Calculated properties

[r2SCAN] CuIrSc2 in Immm, #71: lattice constant a = 4.559 angstrom, b-axis length = 4.563 angstrom, lattice constant c = 6.431 angstrom, ρ_calc = 8.582 g/cm3, mean NN distance = 2.789 angstrom, average distance d_avg from Cu to the 8 nearest atoms = 2.790 angstrom
[r2SCAN] ordered Sn0.9Si0.1 in R3m, #160, biaxially strained by +1% in the (0001) plane: lattice constant a = 4.615 angstrom, lattice constant c = 55.67 angstrom, ρ_calc = 5.320 g/cm3, mean NN distance = 2.782 angstrom, minimum distance from Sn to its nearest neighbors = 2.614 angstrom, longest Sn bond length in the first coordination shell = 2.853 angstrom
[r2SCAN] ordered Mg0.4Cd0.6S in Imm2, #44, biaxially strained by -1% in the (100) plane: lattice constant a = 4.136 angstrom, b-axis length = 20.27 angstrom, lattice constant c = 5.727 angstrom, ρ_calc = 3.777 g/cm3, mean NN distance = 2.475 angstrom, minimum distance from Cd to its nearest neighbors = 2.527 angstrom
[r2SCAN] Al4Ga3P6Sb in R3m, #160: lattice constant a = 3.932 angstrom, lattice constant c = 67.57 angstrom, ρ_calc = 3.440 g/cm3, mean NN distance = 2.382 angstrom
[PBEsol] Cu2CdSnTe4 in I-42m: lattice constant a = 6.201 angstrom, lattice constant c = 12.28 angstrom, ρ_calc = 6.111 g/cm3, mean NN distance = 2.618 angstrom; vs expt.: a = 6.2 Å, density = 6.1318 g/cm³ (tetragonal, calculated from lattice parameters, X-ray diffraction)
[r2SCAN] Hg3La2Ca in P4/mmm, #123: lattice constant a = 3.847 angstrom, lattice constant c = 11.65 angstrom, ρ_calc = 8.858 g/cm3, mean NN distance = 3.334 angstrom
[r2SCAN+D3(BJ)] TiSnPtSe6 in P3m1, +3.6% biaxial strain in the (0001) plane: lattice constant a = 3.838 angstrom, lattice constant c = 16.88 angstrom, ρ_calc = 6.443 g/cm3, mean NN distance = 2.623 angstrom, minimum distance from Sn to its nearest neighbors = 2.714 angstrom, longest Sn bond length in the first coordination shell = 2.719 angstrom
[r2SCAN] ordered In0.25Ga0.75P0.5As0.5 in Amm2, #38: lattice constant a = 4.011 angstrom, b-axis length = 8.010 angstrom, lattice constant c = 11.38 angstrom, ρ_calc = 4.869 g/cm3, mean NN distance = 2.420 angstrom
[r2SCAN] B1 HfC, biaxially strained by +2% in the (111) plane: lattice constant a = 4.688 angstrom, ρ_calc = 12.29 g/cm3, mean NN distance = 2.344 angstrom, minimum distance from C to its nearest neighbors = 2.344 angstrom, longest C bond length in the first coordination shell = 2.344 angstrom, strain perpendicular to the (111) plane = -0.929 %; vs expt.: unstrained HfC (Fm-3m): a = 4.64 Å; unstrained HfC (cubic, Fm-3m): density = 12.7 g/cm³
[r2SCAN+D3(BJ)] GaCl2Br in C2/m, #12, at 3 GPa: lattice constant a = 11.27 angstrom, b-axis length = 6.511 angstrom, lattice constant c = 6.769 angstrom, ρ_calc = 3.583 g/cm3, mean NN distance = 2.186 angstrom, minimum distance from Br to its nearest neighbors = 2.256 angstrom
[r2SCAN] B3P2Sb in Imm2, #44, at 4 GPa: lattice constant a = 3.330 angstrom, b-axis length = 10.01 angstrom, lattice constant c = 4.740 angstrom, ρ_calc = 4.544 g/cm3, mean NN distance = 1.983 angstrom, minimum distance from B to its nearest neighbors = 1.936 angstrom
[HSE06] HgAgNaGeSSe3 in P1, #1, biaxially strained by +2% in the (010) plane: lattice constant a = 5.905 angstrom, b-axis length = 5.706 angstrom, lattice constant c = 7.658 angstrom, ρ_calc = 5.138 g/cm3, mean NN distance = 2.441 angstrom, minimum distance from S to its nearest neighbors = 2.231 angstrom
[HSE06+D3] orthorhombic Sb2Se3, biaxially strained by -1% in the (010) plane: lattice constant a = 11.94 angstrom, b-axis length = 3.978 angstrom, lattice constant c = 11.44 angstrom, ρ_calc = 5.875 g/cm3, mean NN distance = 2.627 angstrom, minimum distance from Se to its nearest neighbors = 2.583 angstrom; vs expt.: Sb2Se3 (orthorhombic, Pnma): a = 11.741, b = 3.962, c = 11.585 Å (40 K, Pnma setting, powder XRD, on the paper's own axes); unstrained Sb2Se3 (orthorhombic, Pnma): density = 5.81 g/cm³
[r2SCAN] InBa3N in Pm-3m, #221: lattice constant a = 5.580 angstrom, ρ_calc = 5.168 g/cm3, mean NN distance = 3.021 angstrom, average distance d_avg from N to the 6 nearest atoms = 2.790 angstrom
[HSE06+D3] HgTeS2 in C2/m: lattice constant a = 7.841 angstrom, b-axis length = 3.806 angstrom, lattice constant c = 7.170 angstrom, ρ_calc = 6.437 g/cm3, mean NN distance = 2.452 angstrom, average distance d_avg from S to the 3 nearest atoms = 2.574 angstrom
[r2SCAN] MnScAsO in P4/nmm, #129: lattice constant a = 3.809 angstrom, lattice constant c = 8.499 angstrom, ρ_calc = 5.141 g/cm3, mean NN distance = 2.303 angstrom, minimum distance from As to its nearest neighbors = 2.488 angstrom, longest As bond length in the first coordination shell = 2.488 angstrom